First-principles data

PdSiTe (F-43m, cubic)
functional: HISS+SOC
computed band gap: 0.0 eV

Ga2SeS4 (C2/m, monoclinic)
functional: HSE06+D3(BJ)
computed band gap: 2.3 eV

GaAl4NPAs3 (Cm, monoclinic)
functional: evGW0@r²SCAN
computed band gap: 1.5 eV

GeC (R-3m, rhombohedral), (0001) in-plane biaxial strain of -0.5%
functional: HSE
computed band gap: 1.1 eV

AlNaPH (P6_3mc, hexagonal), external pressure of 7.5 GPa
functional: LDA
computed band gap: 1.7 eV

PbSO (P2_12_12, orthorhombic)
functional: r²SCAN
computed band gap: 0.0 eV

GaCd2Pd (Fmmm, orthorhombic)
functional: HISS
computed band gap: 0.0 eV

Pt3RhHf2 (P4mm, tetragonal)
functional: HISS
computed band gap: 0.0 eV

BeO (I4/m, tetragonal), (001) in-plane biaxial strain of +4.5%
functional: GGA-PBEsol
computed band gap: 5.8 eV
expt.: unstrained BeO (wurtzite, P63mc): band gap 10.6 eV

CuAl2-type In2Ag, external pressure of 0.5 GPa
functional: HSE
computed band gap: 0.0 eV
expt.: In2Ag (C16, I4/mcm) at ambient pressure: band gap 0 eV (a metal, no gap)

AuAg2Na3F6 (C2/m, monoclinic), (001) in-plane biaxial strain of +1.6%
functional: r²SCANh
computed band gap: 3.2 eV

Ga3Sc4N7 (R3m, rhombohedral)
functional: HSE
computed band gap: 1.7 eV

Ga2B4As3Sb3 (P3m1, trigonal)
functional: HSE
computed band gap: 0.8 eV

CuCsTe (P-6m2, hexagonal)
functional: CAM-B3LYP
computed band gap: 4.0 eV

AlLuO3 (R32, rhombohedral)
functional: HSE
computed band gap: 6.0 eV

TlRbK2I4 (P2/m, monoclinic)
functional: sX-LDA
computed band gap: 3.8 eV